* K₄Fe(P₃O₉)₂·4H₂O (P1̄, no. 2): r2SCAN+U Debye average elastic wave velocity (vm) 2.66 km s⁻¹, maximum sound velocity over all directions 5.41 km s⁻¹, minimum sound velocity over all directions 1.88 km s⁻¹, characteristic acoustic impedance of the polycrystalline material 11.0 MRayl, amorphous limit of the lattice thermal conductivity at 300 K from the Cahill model 0.88 W m⁻¹ K⁻¹
* Cd1 Cu2 Ge1 S2 Te2 (C2, no. 5): AMSET without the carriers' screening of phonons (r2SCAN's bands fitted to HSE06's, with spin-orbit coupling) relative contribution of polar optical phonons to electron scattering in the pure crystal at 600 K 92 %, n-type power factor anisotropy at 600 K (AMSET, best-axis peak over worst-axis value at the same doping) 1.1, n-type PF_max at 600 K (AMSET, best axis) 12.5 μW/(cm K²), electron conductivity σn at 600 K (10¹⁹ electrons/cm³, AMSET) 302 S/cm, electron drift mobility μ computed using AMSET at a carrier density of 10¹⁹ cm⁻³ and 600 K 189 cm2/V·s
* CBTSe (BaCu₂SnSe₄) (P3₁21, no. 152): r²SCAN ρ_calc 5.45 g cm⁻³, signed distance to the hull of all other phases (positive above) 6 meV per atom, crystal binding energy relative to isolated atoms 3.77 eV atom⁻¹ [expt.: BaCu2SnSe4 (orthorhombic, Ama2): density 5.555 g/cm³ (calculated from X-ray cell)]
* B1 F1 Mg2 O3 (Pnma, no. 62): r²SCAN clamped-ion dielectric permittivity ε(∞) 2.53, wavenumber of the lowest optical phonon at the Γ point 100 cm-1, highest zone-centre vibrational frequency including the LO shift 1466 cm-1
* P4Se3 (Pnma): HSE06+D3 calculated minimum direct band gap 2.14 eV, ρ_calc 3.54 g cm⁻³, signed distance to the hull of all other phases (positive above) 38 meV per atom
* Ca4 O9 Ta2 (P3̄c1, no. 165): r²SCAN ρ_calc 5.48 g cm⁻³, signed distance to the hull of all other phases (positive above) 16 meV per atom, crystal binding energy relative to isolated atoms 6.65 eV atom⁻¹
* Bi2Ge3O9 (P63/m): r²SCAN highest zone-centre vibrational wavenumber excluding the longitudinal-optical (LO) shift 888 cm-1, intensity of the strongest IR band in the 770–1250 cm⁻¹ region relative to the total IR intensity at all frequencies 23 %, IR intensity of the strongest mode between 770 and 1250 cm⁻¹ 2515 km/mol per formula unit, summed intensity of all IR-active modes within 770–1250 cm⁻¹ per unit volume 14.49 km/mol per Å³, strongest IR peak position (770–1250 cm⁻¹) 783 cm-1
* Ag3 Pd4 (R3̄m, no. 166): r²SCAN elastic shear modulus 50 GPa, Young's modulus E 134 GPa
* Co2 Mn3 O8 (Pmn2₁, no. 31): Boltzmann equation in r2SCAN+U (remark: without scattering by spins) lattice thermal conductivity anisotropy κ_max/κ_min at 300 K (r2SCAN+U, BTE) 2.19, lattice thermal conductivity along the least conductive direction at 300 K (BTE, r2SCAN+U) 10.42 W m⁻¹ K⁻¹, mean phonon thermal conductivity κph at 300 K calculated using r2SCAN with a Hubbard U correction 18.45 W m⁻¹ K⁻¹
* ordered Hg₀.₅Zn₀.₅Te (I4̄2d, no. 122), temperature: 300: PBEsol phonon thermal conductivity κph in the best heat-conducting direction at 300 K (Boltzmann transport, PBEsol functional) 1.73 W m⁻¹ K⁻¹, average κL at 300 K without isotope scattering (PBEsol, phonon BTE) 1.63 W m⁻¹ K⁻¹, four-phonon scattering fraction for heat-carrying phonons at 300 K (BTE, PBEsol) 29.7 %, PBEsol BTE phonon MFP at 50% thermal conductivity accumulation at 300 K 92.5 nm, a-axis lattice thermal conductivity at 300 K (BTE, PBEsol) 1.57 W m⁻¹ K⁻¹, κph,b (300 K, PBEsol BTE) 1.57 W m⁻¹ K⁻¹
* O3 Rb1 U1 (Pm3̄m, no. 221): Boltzmann equation in r2SCAN+rVV10 (remark: without scattering by spins) κL,max/κL,min at 300 K (r2SCAN, BTE) 1.00, 300 K lattice thermal conductivity (LTC) in the lowest-κ direction from r2SCAN Boltzmann transport calculations 9.47 W m⁻¹ K⁻¹, average κ_lat (r2SCAN+vdW, 300 K) 9.47 W m⁻¹ K⁻¹
* tetragonal zircon bismuth vanadate: Boltzmann equation in r2SCAN off-diagonal fraction κOD/κL at 300 K (BTE, r2SCAN) 23.00 %, κL,max/κL,min at 300 K (r2SCAN, BTE) 1.56, 300 K lattice thermal conductivity (LTC) in the lowest-κ direction from r2SCAN Boltzmann transport calculations 1.60 W m⁻¹ K⁻¹, average phonon linewidth-to-frequency ratio at 300 K from the Boltzmann transport equation with r2SCAN 6.50 %, isotropic average of the lattice thermal conductivity at 300 K at the r2SCAN level 1.9 W m⁻¹ K⁻¹ [expt.: BiVO4 (C2/c): thermal conductivity 1.74 W/(m K) (polycrystal, 96% dense, 295 K, laser flash diffusivity with DSC heat capacity)]
* Al1 In1 S4 Zn1 (R3m, no. 160): r2SCAN+rVV10 wavenumber of the strongest IR band 403 cm-1, maximum IR mode intensity 761 km/mol per formula unit, total IR intensity per unit volume 20.11 km/mol per Å³, strongest IR peak intensity normalized to the sum of all IR intensities 26 %, highest zone-centre vibrational wavenumber excluding the longitudinal-optical (LO) shift 472 cm-1
* lead-tin yellow type I (Pb₂SnO₄) (P4₂/mbc, no. 135), (110)-oriented surface: r2SCAN+rVV10 E_surf 0.50 J/m²
* Al1 N1 O1 Zn1 (Pmc2₁, no. 26): r²SCAN mean atomic volume 11.1 Å^3/atom
* N2 Sc1 Ti2 (Immm, no. 71): r2SCAN+DMFT at 600 K with no U on the anions, paramagnetic, from the conductivity under 0.5 eV plasma energy ħω_p from σ1(ω) below 0.5 eV in dynamical mean-field theory 4.04 eV
* aluminum antimonide (AlSb): G0W0@r2SCAN (with r2SCAN's spin-orbit coupling added) calculated Eg^dir (G0W0+SOC) 2.24 eV, calculated Eg,dir − Eg (G0W0+SOC) 0.42 eV
* arsenopyrite-type RhP2 (P21/c): r²SCAN K0 181 GPa
* Sc4Sb3 (I-43d): r2SCAN+rVV10 formation energy -1.04 eV atom⁻¹
* YHf3N4 (Cmmm): r²SCAN √⟨v_F²⟩ 9.67 10⁵ m/s, plasma frequency for light polarized along a 7.44 eV, plasma frequency along the b axis 7.12 eV, plasma frequency ωp along c 6.97 eV
* Ce6 O12 Sc1 (R3̄, no. 148): HSE06 calculated minimum direct band gap 0.18 eV
* (110) Ag1 Al1 Cd2 Te4 surface (I4̄, no. 82): r2SCAN+rVV10 E_surf 0.49 J/m²
* S6 Si1 Sn2 (C2/c, no. 15): Boltzmann equation in r2SCAN+rVV10 off-diagonal fraction κOD/κL at 300 K (BTE, r2SCAN) 23.71 %, κL,max/κL,min at 300 K (r2SCAN, BTE) 1.89, 300 K lattice thermal conductivity (LTC) in the lowest-κ direction from r2SCAN Boltzmann transport calculations 0.60 W m⁻¹ K⁻¹, average phonon linewidth-to-frequency ratio at 300 K from the Boltzmann transport equation with r2SCAN 3.98 %, mean κ_lat at T = 300 K obtained by solving the phonon Boltzmann equation with r2SCAN force constants 0.82 W m⁻¹ K⁻¹
* Al4 Ca1 Sm1 (F4̄3m, no. 216): anisotropic Eliashberg theory in r2SCAN r2SCAN superconducting critical temperature from the anisotropic Eliashberg equations 0.5 K